Calculations on rhombohedral ordered Cs<sub>1.5</sub>Rb<sub>2.5</sub>PbCl<sub>6</sub> [R32] with PET-MAD-S 1.6+D3(BJ) (machine-learned potential) yield an arithmetic mean of the Voigt and Reuss shear moduli of 9.03 GPa, an E<sub>Hill</sub> of 22.92 GPa, a maximum phonon frequency at Γ (simulation cell) of 210.8 1/cm, an E<sub>mix</sub> (ref. Cs<sub>4</sub>PbCl<sub>6</sub> and Rb<sub>4</sub>PbCl<sub>6</sub>, both R-3c) of -0.591 meV per atom, a Poisson's ratio ν<sub>H</sub> in the Hill approximation of 0.269 and a longitudinal acoustic velocity (polycrystalline average) of 2.810 km s⁻¹. With DFT-r2SCAN, we obtain for the (100) facet of tetragonal ZrTiCoSi<sub>2</sub> [I-4m2] (3.8 Å slab) a magnetic moment per atom of 0.19 μ_B/atom. With DFT (LDA), we obtain for the (11-20) facet of rhombohedral AuAgIn [R3m] (4.7 Å slab) a surface formation energy of 1.17 J/m2. In experiments on In (I4/mmm), the work function is 4.09 eV (polycrystal, photoelectric effect). Calculations on the (100) facet of bct indium (6.7 Å slab) with rev-vdW-DF2 yield a WF of 4.10 eV. Calculations on tetragonal Ru<sub>4</sub>GeB [P4mm] with DFT-r2SCAN yield a lattice parameter a of 3.684 Å, a lattice constant c of 5.810 Å, a D<sub>calc</sub> of 10.27 g cm⁻³, a mean NN distance of 2.265 Å and an average distance from B to its 5 nearest neighbors of 2.289 Å. Experimentally, CrN (Fm-3m) has a formation enthalpy of -123.1 kJ/mol (298 K). With WC, we obtain for B1 chromium nitride (remark: not the ground state; doubtful: it includes the strain energy of another functional's geometry) a formation energy of -0.71 eV per atom. With DFT-PBE, we obtain for a neutral O vacancy in Cs2O [R-3m] (36-atom cell) an average outward displacement of the defect's nearest neighbors of 0.265 Å and a largest atomic shift in the host crystal of 0.304 Å. With DFT-r2SCAN, we obtain for As<sub>N</sub> (site 3 of 3) in triclinic Ti<sub>3</sub>CN<sub>2</sub> [P-1] (1-in-12 replacement) a lattice parameter a of 4.320 Å, a b of 5.294 Å, a lattice constant c of 6.110 Å, a mean distance between the dopant and its 6 nearest neighbours of 2.358 Å and a volume change per atom of 4.250 %. Calculations on a two-dimensional (2D) nanosheet of monoclinic BiSbTe<sub>3</sub> [C2/m] (2 monolayers) with r²SCAN+D3(BJ) yield an ionization potential of 5.05 eV. Calculations on a neutral Si vacancy (site 2 of 2) in GeSi5N8 [I-4] (28-atom cell) with DFT-PBE yield an average outward displacement of the defect's nearest neighbors of 0.196 Å and a largest atomic shift in the host crystal of 0.232 Å. Calculations on the (11-20) facet of trigonal TiMoC [P3m1] (4.5 Å slab) with DFT (LDA) yield a WF of 3.83 eV. Calculations on a two-dimensional (2D) nanosheet of orthorhombic MoSSe [Imm2] (1 layer thick) with PET-OMat-S+D3(BJ) (machine-learned potential) yield a cleavage energy E<sub>cl</sub> of 0.54 J/m2. Experiment gives SnF2 (P212121) a volume of 18.11 Å³/atom (diffraction). With DFT (LDA), we obtain for cubic stannous fluoride (SnF<sub>2</sub>) [Fm-3m] an atomic volume of 15.5 Å³ per atom. With DFT-PBE, we obtain for HfZr2N3 [P-3m1] (remark: doubtful: it includes the strain energy of another functional's geometry) a formation energy of -1.73 eV per atom. When CaSnO3 (Pm-3m) is measured, the volume is 12.28 Å³/atom (diffraction). With PW91, we obtain for cubic perovskite calcium stannate an atomic volume of 13.3 Å³ per atom. With DFT-r2SCAN, we obtain for trigonal ordered Mg<sub>0.75</sub>Cd<sub>0.25</sub>O [P3m1] an average electron effective mass of 0.39 m0.